Calculated properties

At the DFT (PBEsol) level, K3Sb (space group P63/mmc) shows a Hill-averaged shear modulus G_H of 6.81 GPa, a VRH Young's modulus of 17.40 GPa, a second-order elastic constant C11 of 24.78 GPa, a second-order elastic constant C12 of 11.49 GPa and a second-order elastic constant C13 of 3.89 GPa. At the PET-OMAD-S (machine-learned potential) level, B2 NiAl (space group Pm-3m) shows a Hill-averaged shear modulus G_H of 61.54 GPa, a VRH Young's modulus of 163.1 GPa, a second-order elastic constant C11 of 187.7 GPa, a second-order elastic constant C12 of 139.6 GPa, a second-order elastic constant C44 of 113.2 GPa and a Hill-averaged Poisson ratio of 0.325. Measurements on it find a shear modulus of 76 GPa, a Young's modulus of 188 GPa, a C11 of 212 GPa, a C12 of 135.4 GPa (single crystal), a C44 of 116.8 GPa (single crystal) and a Poisson's ratio of 0.313 (polycrystal, 295 K). According to PET-OMAD-S (machine-learned potential), rutile osmium(IV) oxide (external pressure of 7.5 GPa) has a Hill-averaged shear modulus G_H of 72.87 GPa, a VRH Young's modulus of 203.0 GPa, a second-order elastic constant C11 of 325.6 GPa, a second-order elastic constant C12 of 314.1 GPa, a second-order elastic constant C13 of 240.6 GPa and a second-order elastic constant C33 of 673.7 GPa. At the PET-OMat-S (machine-learned potential) level, rock-salt SnAs (space group Fm-3m) shows a Hill-averaged shear modulus G_H of 38.60 GPa, a VRH Young's modulus of 96.83 GPa, a second-order elastic constant C11 of 163.0 GPa, a second-order elastic constant C12 of 17.08 GPa, a second-order elastic constant C44 of 24.47 GPa and a Hill-averaged Poisson ratio of 0.254. At the PET-OMAD-S (machine-learned potential) level, the lithium aluminum gallium telluride Li2AlGaTe4 (space group No. 82) shows a Hill-averaged shear modulus G_H of 10.76 GPa, a VRH Young's modulus of 28.66 GPa, a max. Γ phonon freq. (computed cell) of 325.8 cm^-1, a mixing energy relative to LiGaTe2 and LiAlTe2 in the I-42d structure of 0.703 meV per atom, a Hill-averaged Poisson ratio of 0.332 and an isotropic aggregate V_P of 3.123 km s⁻¹. According to PET-OMAD-S (machine-learned potential), ordered InSb0.5As0.5 (space group No. 115) has a Hill-averaged shear modulus G_H of 21.68 GPa, a VRH Young's modulus of 56.07 GPa, a max. Γ phonon freq. (computed cell) of 198.6 cm^-1, a mixing energy relative to InAs and InSb in the F-43m structure of 17.36 meV per atom, a Hill-averaged Poisson ratio of 0.293 and an isotropic aggregate V_P of 3.621 km s⁻¹. At the rev-vdW-DF2 level, zinc-blende gallium(III) antimonide shows a Hill-averaged shear modulus G_H of 24.96 GPa, a VRH Young's modulus of 63.21 GPa, a second-order elastic constant C11 of 70.84 GPa, a second-order elastic constant C12 of 32.11 GPa, a second-order elastic constant C44 of 29.59 GPa and a Hill-averaged Poisson ratio of 0.266. Experiment gives it a shear modulus of 34 GPa (polycrystal, 298 K), a Young's modulus of 85 GPa (polycrystal, 298 K), a C11 of 88.39 GPa (single crystal, 298 K), a C12 of 40.4 GPa (cubic, 298 K), a C44 of 43.4 GPa and a Poisson's ratio of 0.248 (isotropic average of measured elastic constants). According to PET-OMAD-S (machine-learned potential), Cs3RbF4 (space group Pm-3m) has a Hill-averaged shear modulus G_H of 11.72 GPa, a VRH Young's modulus of 30.30 GPa, a max. Γ phonon freq. (computed cell) of 148.3 cm^-1, a mixing energy relative to CsF and RbF in the Fm-3m structure of 8.827 meV per atom, a Hill-averaged Poisson ratio of 0.292 and an isotropic aggregate V_P of 2.952 km s⁻¹. According to PET-OMAD-S (machine-learned potential), B2AlAs3 (space group I-4m2) has a Hill-averaged shear modulus G_H of 62.06 GPa, a VRH Young's modulus of 155.5 GPa, a second-order elastic constant C11 of 186.4 GPa, a second-order elastic constant C12 of 43.72 GPa, a second-order elastic constant C13 of 73.08 GPa and a second-order elastic constant C33 of 195.4 GPa. According to PET-OMAD-S (machine-learned potential), zinc-blende GaAs (space group F-43m) (at 6 GPa) has a Hill-averaged shear modulus G_H of 38.79 GPa, a VRH Young's modulus of 102.1 GPa, a second-order elastic constant C11 of 124.8 GPa, a second-order elastic constant C12 of 76.09 GPa, a second-order elastic constant C44 of 53.03 GPa and a Hill-averaged Poisson ratio of 0.316. When GaAs (F-43m) at ambient pressure is measured, the shear modulus is 46.6 GPa, the C11 is 121.1 GPa and the Poisson's ratio is 0.24. When GaAs (cubic, F-43m) at ambient pressure is measured, the C44 is 60 GPa. When GaAs (zincblende, F-43m) at ambient pressure is measured, the Young's modulus is 120 GPa and the C12 is 53.8 GPa (300 K, recommended value). According to PET-OMAD-S (machine-learned potential), θ-Al2Cu (space group No. 140) has a Hill-averaged shear modulus G_H of 35.32 GPa, a VRH Young's modulus of 94.92 GPa, a second-order elastic constant C11 of 150.8 GPa, a second-order elastic constant C12 of 76.48 GPa, a second-order elastic constant C13 of 75.61 GPa and a second-order elastic constant C33 of 154.9 GPa. When it is measured, the shear modulus is 41.4 GPa (4.2 K, ultrasonic pulse-echo) and the Young's modulus is 109.9 GPa (theta phase, 4.2 K, pulse-echo-overlap ultrasound). At the PBE+D3(BJ) level, AlBNP (space group R3m) shows a Hill-averaged shear modulus G_H of 120.5 GPa, a VRH Young's modulus of 293.1 GPa, a second-order elastic constant C11 of 380.5 GPa, a second-order elastic constant C12 of 77.52 GPa and a second-order elastic constant C13 of 56.86 GPa. According to DFT (PBEsol), cubic cadmium(II) telluride (uniaxial strain ε = +2.4% along [110]) has a Hill-averaged shear modulus G_H of 14.11 GPa, a VRH Young's modulus of 37.86 GPa, an E_strain of 2.285 meV per atom, a σ (uniaxial, tension positive) of 0.923 GPa and a Hill-averaged Poisson ratio of 0.342. Experiment gives unstrained CdTe (F-43m) a shear modulus of 14.2 GPa, a Young's modulus of 35.9 GPa (ceramic, 298 K, hot pressed) and a Poisson's ratio of 0.4. At the PET-MAD-S 1.6 (machine-learned potential) level, CsCl-type HfOs shows a Hill-averaged shear modulus G_H of 109.8 GPa, a VRH Young's modulus of 278.8 GPa, a second-order elastic constant C11 of 406.5 GPa, a second-order elastic constant C12 of 98.34 GPa, a second-order elastic constant C44 of 87.35 GPa and a Hill-averaged Poisson ratio of 0.269. At the PET-OMAD-S (machine-learned potential) level, ordered CdTe0.25S0.75 (space group No. 8) shows a Hill-averaged shear modulus G_H of 15.50 GPa, a VRH Young's modulus of 42.36 GPa, a max. Γ phonon freq. (computed cell) of 277.7 cm^-1, a mixing energy relative to CdS and CdTe in the P63mc structure of 32.94 meV per atom, a Hill-averaged Poisson ratio of 0.367 and an isotropic aggregate V_P of 3.764 km s⁻¹. At the PET-OMAD-S (machine-learned potential) level, the Au-Cu compound AuCu2 (space group No. 227) shows a Hill-averaged shear modulus G_H of 42.64 GPa, a VRH Young's modulus of 117.5 GPa, a second-order elastic constant C11 of 199.8 GPa, a second-order elastic constant C12 of 140.1 GPa, a second-order elastic constant C44 of 54.17 GPa and a Hill-averaged Poisson ratio of 0.378.